[r²SCAN] CoCuTlS₂ (Cc): net magnetization = 0.0 Bohr magnetons per atom
[r2SCAN+rVV10] Bi₃O₄Br (P4/mmm): formation energy per atom = -1.4 eV atom⁻¹
[r²SCAN] Tl₅Pd₃Cs₂ (R3̄m): volume per atom = 31 Å³/atom
[r2SCAN+U] CrB₃O₆ (P6₃/mmc): ρ = 2.45 g cm⁻³, formation energy ΔEcp relative to the most competing phases = 79 meV per atom
[r²SCAN] Ga₃Sc₅ (R3̄m): formation energy per atom = -0.5 eV atom⁻¹; vs experimental value: Ga3Sc5 (P63/mcm): formation enthalpy = -475 kJ/mol, or -0.616 eV per atom (give or take 0.021, by high-temperature direct synthesis calorimetry)
[HSE] Al₂AgCl₇ (P2/c): calculated bandgap energy = 5.4 eV
[r²SCAN] ThXeO4F4 (F-43m): high-frequency dielectric constant ε∞ (r2SCAN) = 1.86
[r2SCAN+rVV10] FeO (P4₂/mmc): net magnetization = 0.0 Bohr magnetons per atom
[r2SCAN+rVV10] BaF₂·H₂O (Imm2): ρ = 4.43 g cm⁻³, atomization energy per atom = 4.52 eV atom⁻¹
[r2SCAN+rVV10] MnLiGeF₇ (C2): net magnetization = 0.0 Bohr magnetons per atom
[r2SCAN+U] U₂Ce₃O₁₀ (R3̄m) (remark: the magnetic order is undecided): net magnetization = 0.3 Bohr magnetons per atom
[r2SCAN, from the elastic constants] RbAuO2 (Cmcm): polycrystalline longitudinal sound velocity = 2.92 km s⁻¹, polycrystalline shear wave velocity vs = 1.54 km s⁻¹, Debye characteristic temperature from elastic data = 154 K
[r2SCAN+U] Co₂YBaO₅ (P4/mmm): calculated bandgap energy = 0.0 eV
[r2SCAN+rVV10] SnBaSe₂S (Pnma): ρ = 5.52 g cm⁻³, formation energy ΔEcp relative to the most competing phases = 16 meV per atom, atomization energy per atom = 4.12 eV atom⁻¹
[r²SCAN] OsCl₄ (Cmmm): ρ = 4.39 g cm⁻³, formation energy ΔEcp relative to the most competing phases = -90 meV per atom, atomization energy per atom = 3.29 eV atom⁻¹; vs experimental value: OsCl4 (cubic, P4332): density = 4.38 g/cm³
[r²SCAN] CuRa₂NaO₄ (I4/mmm): net magnetization = 0.0 Bohr magnetons per atom
[r2SCAN+rVV10] CuTaS3 (Pnma): formation energy per atom = -0.9 eV atom⁻¹
[HSEsol] BaSiTeO₆ (P312): volume per atom = 14 Å³/atom
[r²SCAN] Co₄Na₇O₁₂ (C2): ρ = 4.20 g cm⁻³, formation energy ΔEcp relative to the most competing phases = 41 meV per atom, atomization energy per atom = 4.02 eV atom⁻¹, density of states at the Fermi energy = 0.18 per eV per atom
[r2SCAN+rVV10] CaBe(OH)4 (Fdd2): formation energy per atom = -1.9 eV atom⁻¹
[r²SCAN] C14 Be₂V (P6₃/mmc), spin-restricted: shear modulus of elasticity = 151 GPa, Young's modulus = 347 GPa
[r²SCAN] MnTc₂Ti (Fm3̄m): ρ = 8.81 g cm⁻³, formation energy ΔEcp relative to the most competing phases = 104 meV per atom, atomization energy per atom = 5.33 eV atom⁻¹, density of states at the Fermi energy = 0.81 per eV per atom
[r²SCAN] scheelite ScPO₄: formation energy per atom = -3.1 eV atom⁻¹
[r2SCAN+rVV10] Th₂CN₄ (Fmmm): net magnetization = 0.0 Bohr magnetons per atom